GGA-PBE gives low-temperature 4H-strontium manganite (+3% biaxial strain parallel to (001)) (remark: not the ground state) a calculated energy gap of 0.89 eV. Experimentally, SrMnO3 (4H hexagonal perovskite, P63/mmc) has a band gap of 2.5 eV (film, UV-Vis transmission). LDA gives SnSiGe2 in P3m1 (-3% uniaxial strain along [11-20]) a strain averaged over the two transverse directions of 0.671 %. GGA-PBE gives the titanium vanadium silicide TiV4Si3 in I4/mcm (-1.2% biaxial strain parallel to (001)) a V/N of 13.2 Å³ per atom. GGA-PBEsol predicts that MnCoPt4Al2 intermetallic in R-3m has a density of states within about 0.2 eV of the Fermi energy of 0.895 states/eV per atom, a near-E_F spin polarization of -52.96 % and a maximum local spin moment of 3.683 Bohr magnetons. optB88-vdW gives ordered HfS0.5Se1.5 in P3m1 (-1% biaxial strain parallel to (0001)) a calculated energy gap of 0.39 eV. In the lab, unstrained HfS0.5Se1.5 (alloy, P-3m1) shows a band gap of 1.35 eV (300 K, optical absorption edge). GGA-PBEsol predicts that cubic perovskite strontium stannate (remark: doubtful) has an avg. NN distance r_NN of 2.201 Å, a unit cell dimension a of 4.066 Å and a mean bond length between the Sn site and its 6 nearest neighbours of 2.033 Å. HSE06@PBE gives α-PbO2-type tin dioxide (+2% biaxial strain parallel to (010)) a calculated smallest direct gap of 2.660 eV. In the lab, SnO2 (Pbcn) shows a band gap of 3.74 eV (film, optical transmission). rev-vdW-DF2 predicts that ZnGePAs in I212121 has a calculated smallest direct gap of 0.391 eV. GGA-PBE gives the sodium bismuth selenide NaBiSe2 in P4/mmm a V/N of 26.5 Å³ per atom. PBE+D3(BJ) gives WMo3S4Se4 in P3m1 a calculated energy gap of 0.58 eV. GGA-PBE gives ordered In0.5Al0.5P in P-4m2 (-1% biaxial strain parallel to (001)) a low-frequency dielectric constant of 12.1. GGA-PBE gives NbWCo6 intermetallic in P-6m2 (spin polarization neglected) a V/N of 11.7 Å³ per atom. GGA-PBE predicts that Ni2Ag3Cu2Ga intermetallic in Pmmm has a longest Cu–X distance (X = first-shell neighbor) of 2.789 Å. optB88-vdW predicts that TiSn2S4Se2 in P-3m1 (remark: doubtful: it includes the strain energy of another functional's geometry) has a ΔE_f of -0.73 eV/atom. PET-OMAD-S (machine-learned potential) predicts that Cd2HgS2Se in P3m1 (+1.6% biaxial strain in the (0001) plane) (remark: without LO-TO splitting) has a highest Γ-point phonon frequency of 274 cm⁻¹. r²SCAN predicts that CoWO3F in P21/c has a maximum local spin moment of 2.630 Bohr magnetons. rev-vdW-DF2 predicts that ordered W0.25Mo0.75Te2 in Imm2 (uniaxial [001] strain of +2.4%) has an E_strain of 5.024 meV per atom and a uniaxial stress (tension positive) of 2.655 GPa. GGA-PBEsol predicts that the lead titanium tin oxide Pb2TiSnO6 in I4mm (uniaxial [100] strain of -1%) has an E_strain of 0.930 meV per atom and a uniaxial stress (tension positive) of -2.114 GPa. GGA-PBE predicts that a sheet of GaS (+3% biaxial strain in its plane) has an E_vac − E_VBM of 6.09 eV. GGA-PBEsol predicts that Mg3Li2Au intermetallic in P-3m1 has a V/N of 17.9 Å³ per atom. PET-OMAD-S (machine-learned potential) gives SnSi7C8 in P3m1 a V/N of 11.0 Å³ per atom. WC gives LaVZn2 intermetallic in P4/mmm (remark: not the ground state; doubtful) a density of states within about 0.2 eV of the Fermi energy of 0.984 states/eV per atom. r²SCAN gives the zinc thallium gallium oxide ZnTlGaO4 in R3m a V/N of 12.2 Å³ per atom. GGA-PBE gives ordered In0.8Al0.2Sb in R3m a density ρ of 5.168 g/cm³, an avg. NN distance r_NN of 2.815 Å, a unit cell dimension a of 4.636 Å, a c lattice constant of 56.71 Å and a mean bond length between the Sb site and its 4 nearest neighbours of 2.839 Å.